First-principles data

ramsdellite manganese dioxide, (001)-plane biaxial strain: +3% / LDA+U / net moment 0.00 μB/atom
FeNiB2 (Amm2), -1.5% biaxial strain in the (001) plane / DFT-LDA / net moment 0.17 μB/atom
B2 FeCo / DFT (PBEsol) / net moment 2.25 μB/atom; vs experiment: saturation moment per atom = 2.4 μB (nearly complete atomic order)
Cr2NbHf2N5 (R3m, no. 160) / r2SCAN+rVV10 / net moment 0.46 μB/atom
Fe3MnGe8 (C222, no. 21) / optB88-vdW / net moment 0.36 μB/atom
MnSe2O6 (P21/c, no. 14), +1.5% uniaxial deformation along [001] / r2SCAN meta-GGA / net moment 0.33 μB/atom
PdIrFe2 (P4/mmm, no. 123) / DFT (PBEsol) (remark: not the ground state) / net moment 1.46 μB/atom
MnPdTe2 (P-3m1) / DFT-LDA / net moment 0.86 μB/atom
CoRuCl6, two-dimensional crystal / RPBE / net moment 0.12 μB/atom
α-manganese sulfide (Fm-3m, no. 225) / LDA (VWN) (remark: not the ground state) / net moment 2.18 μB/atom
Li2Cr3SO8 (R-3m) / DFT (PBEsol) / net moment 0.57 μB/atom
Fe2Hf (Fd-3m, no. 227) / r2SCAN meta-GGA / net moment 1.22 μB/atom; vs experiment: net moment = 1.12 μB/atom (at 4.2 K)